Computed values

Formula	Symmetry	System	Functional	Bulk modulus [GPa]	lab value
CoVSi	F$\bar{4}$3m	-	DFT (PBE)	192	-
PdCoIr$_{2}$Si$_{8}$	R$\bar{3}$m	-	MACE-MPA-0 (machine-learned potential)	166	-
dhcp Pd	P63/mmc	-	WC	210	Pd (fcc, Fm-3m): bulk modulus = 184 GPa
Bi$_{3}$Sb$_{5}$	R3m	-	DFT (PBE)	33	-
CoFeGdGe$_{2}$	I$\bar{4}$m2	-	SevenNet-l3i5 (machine-learned potential)	121	-
MoTi$_{2}$ZrN$_{4}$	R3m	-	PET-MAD-S 1.6 (machine-learned potential)	244	-
Ti4S7Se	R3m	-	PET-OMAD-S (machine-learned potential)	49	-
AlCsSiO$_{4}$	Pnc2	-	SevenNet-l3i5 (machine-learned potential)	56	AlCsSiO4 (Pna21): bulk modulus = 42 GPa (293 K, synchrotron powder diffraction to 10 GPa)
Sn3N4	I-43d	-	DFT (PBE)	70	Sn3N4 (γ, spinel, Fd-3m): bulk modulus = 149 GPa (equation of state)
BiLi$_{2}$SbO$_{6}$	P4/m	-	PET-OMat-S (machine-learned potential)	117	-
Ta7NbC8	C2/m	-	DFT (PBE)	322	-
Ca3In2	P4/mbm	-	SevenNet-l3i5 (machine-learned potential)	30	-
zinc blende SiGe	-	-	GFN1-xTB (tight binding)	76	-
GaSb	Immm	-	DFT (PBE)	52	GaSb (zincblende, F-43m): bulk modulus = 56 GPa
ordered RbTa₀.₅Nb₀.₅O₃	Fm3̄m	-	MACE-MPA-0 (machine-learned potential)	169	-
MgBe$_{3}$O$_{4}$	Pm	-	MACE-MPA-0 (machine-learned potential)	173	-
wurtzite ZnTe	P63mc	-	MACE-MPA-0 (machine-learned potential)	47	ZnTe (zincblende, F-43m): bulk modulus = 51 GPa
CdS	F$\bar{4}$3m	in the unit cell of CdSe	PET-OMat-S (machine-learned potential)	26	unstrained CdS (wurtzite, P63mc): bulk modulus = 62 GPa (298 K)
AlScLa$_{2}$O$_{6}$	R$\bar{3}$	-	SevenNet-0 (machine-learned potential)	158	-
CuAgIrCo	P3m1	-	MACE-MPA-0 (machine-learned potential)	151	-
InC	Fm$\bar{3}$m	-	MACE-MPA-0 (machine-learned potential)	100	-
PdLi$_{2}$H$_{4}$	I4/mmm	-	MACE-MPA-0+D3(BJ) (machine-learned potential)	34	-
PbSi2N4	I-42d	-	MACE-MPA-0 (machine-learned potential)	141	-
In$_{3}$ScN$_{4}$	Pm$\bar{3}$m	-	DFT (PBEsol)	173	-
In4Te2SeS	P3m1	-	PET-OMAD-S+D3(BJ) (machine-learned potential)	34	-
LaTaO4	P2/c	-	DFT (PBEsol)	147	-
Ga$_{5}$P$_{2}$As$_{2}$Sb	R3m	-	MACE-MPA-0+D3(BJ) (machine-learned potential)	72	-
Nb$_{2}$TiHfO$_{8}$	C222	-	MACE-MPA-0 (machine-learned potential)	135	-
NaAsF$_{6}$	Fm$\bar{3}$m	-	DFT (PBEsol)	21	-
Ga4AlSb5	I-4m2	-	MACE-MPA-0+D3(BJ) (machine-learned potential)	56	-
MoV$_{2}$TaCN$_{3}$	P3m1	-	SevenNet-l3i5 (machine-learned potential)	307	-
HfAg$_{4}$Se$_{2}$S$_{2}$	P$\bar{4}$2$_{1}$m	-	SevenNet-0 (machine-learned potential)	38	-